{"compound": "Sr₃AsSb", "space_group": "#221", "method": "DFT-PBEsol", "lattice parameter a [Å]": 5.756, "ρ_calc [g cm⁻³]": 4.001, "mean nearest-neighbour (NN) spacing [Å]": 3.117, "distance from antimony to the closest atom in its first coordination shell [Å]": 4.070, "distance from antimony to the furthest atom in its first coordination sphere [Å]": 4.070}
{"compound": "KMgLaTeO6", "space_group": "F-43m", "method": "PET-OMAD-S+D3(BJ) (machine-learned potential)", "remark": "without LO-TO splitting", "highest-frequency Γ mode without LO–TO splitting [1/cm]": 810}
{"compound": "Ti2CN", "space_group": "Cmmm", "system": "+2.4% shear strain between [001] and [100]", "method": "MACE-MPA-0 (machine-learned potential)", "energy relative to the unstrained structure [meV atom⁻¹]": 3.653, "σ_shear [GPa]": 4.949}
{"compound": "indium (In)", "space_group": "#191", "method": "PET-OMAD-S (machine-learned potential)", "volume per atom [Å³/atom]": 26.2, "experimental value": "In (I4/mmm): volume = 25.49 Å³/atom (diffraction)"}